Computed values

[DFT (PBEsol)] trigonal Ti2W3C2N3 [P3m1]: polycrystalline transverse sound velocity = 4.277 km/s, Debye temperature (elastic) = 654.9 K
[WC] rhombohedral NaF3 [R-3m] (remark: doubtful): harmonic mean of the directional hole effective masses = 6.167 m_e
[DFT (r2SCAN)] MgZr2In [Fmmm]: mean separation ⟨d⟩ between indium and its 12 closest neighbors = 3.137 angstrom
[hybrid DFT (HSE06)] rhombohedral MgCrCl6 [R-3]: shear modulus (VRH average) = 19.65 GPa, Young's modulus (Voigt–Reuss–Hill average) = 47.84 GPa, c11 = 47.39 GPa, c12 = 10.40 GPa, c13 = 19.32 GPa, c33 = 68.45 GPa
[hybrid DFT (HSE06)] monoclinic K3NaCu2As2 [Pm]: ρ = 3.224 g/cc, average nearest-neighbor distance = 2.812 angstrom, a = 6.133 angstrom, unit-cell edge length b = 5.703 angstrom, c-axis lattice parameter = 6.336 angstrom, lattice angle β of the conventional cell = 104.2 deg
[DFT (r2SCAN)] WC-type zirconium monotelluride, [11-20] axis strained uniaxially by +0.75% (remark: without LO-TO splitting): highest Γ-point phonon frequency = 203 cm^-1
[MACE-MPA-0 (machine-learned potential)] orthorhombic BaLaAgS3 [Cmcm], [001] axis strained uniaxially by -1.5%: frequency of the lowest Γ-point optical mode (negative values denote imaginary frequencies) = 43.22 cm^-1
[DFT (r2SCAN)] orthorhombic BaCaZnBiAs [Cmc21] (remark: doubtful: the gap is so narrow that the bands may be inverted): harmonic mean of the directional hole effective masses = 0.234 m_e
[DFT (LDA)] monoclinic Pb2TeSe4S2 [C2]: frequency of the lowest Γ-point optical mode (negative values denote imaginary frequencies) = 49.62 cm^-1
[SevenNet-0 (machine-learned potential)] trigonal Sc2InAlN4 [P3m1]: average volume per atom = 14.0 Å3/atom
[rev-vdW-DF2] trigonal In2GaNAs2 [P3m1]: average volume per atom = 22.4 Å3/atom
[GFN1-xTB (tight binding)] 3R-molybdenum diselenide, [0001] axis strained uniaxially by -0.8% (remark: doubtful: it relaxed to a cell whose proportions differ from the given one's by over 8%): calculated band gap Eg = 0.98 eV; vs experimental value: MoSe2 (3-layer polytype, R3m): optical gap 1.51 eV (nanostructure, 2 layers, photoluminescence)
[DFT (LDA)] orthorhombic HgSnSe [Cmme], +2% (001) biaxial strain, out-of-plane dimension fixed (remark: without LO-TO splitting): highest Γ-point phonon frequency = 138 cm^-1
[LAK] tetragonal ZrInSi2 [P4/mmm], in the ZrInAl2 lattice (remark: doubtful): Fermi-surface average of vF = 6.932 10⁵ m/s
[r2SCAN+rVV10] rhombohedral Al5N2P2As [R3m], [1-100] axis strained uniaxially by -1%: average volume per atom = 16.4 Å3/atom
[hybrid DFT (HSE06)] tetragonal MgAg2SnTe4 [I-4], [100] axis strained uniaxially by -2.4%: frequency of the lowest Γ-point optical mode (negative values denote imaginary frequencies) = 30.70 cm^-1
[SCAN] Zr2PdSb3 [P-4m2]: density of states within about 0.2 eV of the Fermi energy = 0.507 states/eV per atom
[MACE-MPA-0 (machine-learned potential)] GeSn4S5 [R-3m]: frequency of the lowest Γ-point optical mode (negative values denote imaginary frequencies) = -57.31 cm^-1
[DFT (PBEsol)] rhombohedral B4NP2As [R3m]: c44 = 122.6 GPa, Poisson's ratio (Hill) = 0.265, Vickers hardness (empirical model) = 14.96 GPa, polycrystalline longitudinal elastic wave velocity vl = 9.052 km/s, polycrystalline transverse sound velocity = 5.122 km/s, Debye temperature (elastic) = 770.3 K
[SevenNet-l3i5 (machine-learned potential)] tetragonal Ni2CuIn4 [I4/mmm]: shear modulus (VRH average) = 18.87 GPa, Young's modulus (Voigt–Reuss–Hill average) = 52.84 GPa, c11 = 107.9 GPa, c12 = 77.67 GPa, c13 = 78.82 GPa, c33 = 107.4 GPa
[MACE-MPA-0 (machine-learned potential)] tetragonal BaSr2CaPd [P4/mmm]: c44 = 9.07 GPa, Poisson's ratio (Hill) = 0.286, polycrystalline longitudinal elastic wave velocity vl = 3.061 km/s, polycrystalline transverse sound velocity = 1.674 km/s, Debye temperature (elastic) = 157.0 K
[LDA (VWN)] tetragonal NbNi4 [I4/m]: calculated band gap Eg = 0.00 eV
[DFT (LDA)] tetragonal CoFeSb [P4/nmm]: density of states within about 0.2 eV of the Fermi energy = 1.316 states/eV per atom, spin polarisation near the Fermi level = -51.48 %, maximum site-projected spin moment = 2.340 μB
[DFT (PBEsol)] rhombohedral Hf2B [R3m] (remark: without LO-TO splitting): highest Γ-point phonon frequency = 802 cm^-1